Computed values

DFT-PBEsol run on Au2Nb3Ta (space group Amm2) finished: Debye temperature from elastic constants = 260.1 K
DFT-r2SCAN run on Al2In4P3Sb3 (space group P3m1), ε = +1.6% along [11-20], all other strain components zero finished: strain-induced change in total energy = 2.115 meV/atom, uniaxial stress σ (positive in tension) = 1.538 GPa
DFT-r2SCAN run on Cu3AsTe4 (space group I-42m), +2% uniaxial strain along [100], other dimensions held finished: avg. NN distance rNN = 2.578 Å, minimum first-shell coordination distance d_min of Cu = 2.555 Å, distance from copper to the furthest atom in its first coordination sphere = 2.581 Å
DFT-HSE06 run on Ag3Al5 (space group Fmm2) (remark: doubtful) finished: N(E) within ~0.2 eV of EF = 0.276 states/eV per atom
DFT-HSE06 run on PbMg2SiPAs3 (space group P1) finished: minimum optical phonon frequency ω_min at the Γ point (imaginary modes negative) = 67.60 1/cm
DFT-PBEsol run on In2Mg2Br5Cl (space group I4/mmm) (remark: doubtful: the cell and its end members may not have kept one structure) finished: mixing energy relative to MgInCl3 and MgInBr3 in the Pm-3m structure = 0.160 meV/atom
DFT-HSE06 run on ZrTiC (space group P3m1) finished: formation enthalpy = -0.68 eV/atom
rVV10 run on Al2Se2S (space group Cm) finished: formation enthalpy = -0.93 eV/atom
DFT-PBEsol run on LuPd2Ga2 (space group I4/mmm) finished: minimum optical phonon frequency ω_min at the Γ point (imaginary modes negative) = 80.50 1/cm
DFT-PBEsol run on La3C (space group R-3m) finished: volume per atom = 27.5 Å3/atom
DD-PBE0+SOC run on BaHfP2O8 (space group C2/m), +1.5% uniaxial strain along [001], other dimensions held finished: calculated smallest direct gap = 8.723 eV
rVV10 run on C2F6O3 (space group P-1), at p = 3 GPa finished: volume per atom = 10.4 Å3/atom; vs experiment: C2F6O3 (P-1) at ambient pressure: volume = 12.73 Å³/atom (diffraction)